First-principles data

- (110)-oriented rock-salt SrO surface, film 3.6 angstroms in thickness: DFT (r2SCAN) EA 1.01 eV; vs experiment: SrO (Fm-3m): electron affinity = 1 eV
- orthorhombic tridymite (SiO2) (space group C2221, #20), (110) slab, film 13.1 angstroms in thickness: DFT (PBEsol) calculated minimum vertical band gap 1.767 eV; vs experiment: bulk SiO2 (P42/mnm): optical gap = 8.75 eV (single crystal, 290 K, optical absorption threshold)
- GaN, (10-10)-cut slab, ca. 8 Å thick, outermost gallium exchanged for scandium: DFT (PBEsol) mean nearest-neighbour distance 1.946 Å, distance between the outermost atomic planes 6.628 Å, separation between a replacement atom and the closest atom in the rest of the thin film 2.000 Å
- ScYN2 (space group P4/mmm), (110) surface, 11.7 Å film: DFT (r2SCAN) EA 2.91 eV
- (110)-oriented tetragonal MgSnS2 surface (space group P4/mmm, #123), film 11.2 angstroms in thickness: DFT (PBE) EA 3.39 eV
- monoclinic HfZrS2Se2 (space group Cm, #8), ultrathin sheet, 1-layer: r²SCAN+D3(BJ) (remark: doubtful) EA 5.14 eV
- AlGa2As3 (space group Cm), neutral Ga vacancy, 36-atom cell: DFT (r2SCAN) mean radial displacement of the defect's first coordination shell (positive outward) -0.120 Å, largest displacement magnitude among host-lattice atoms 0.125 Å
- monoclinic K4SnSiO6 (space group P21/m, #11): DFT (PBEsol) electron effective mass 0.44 mₑ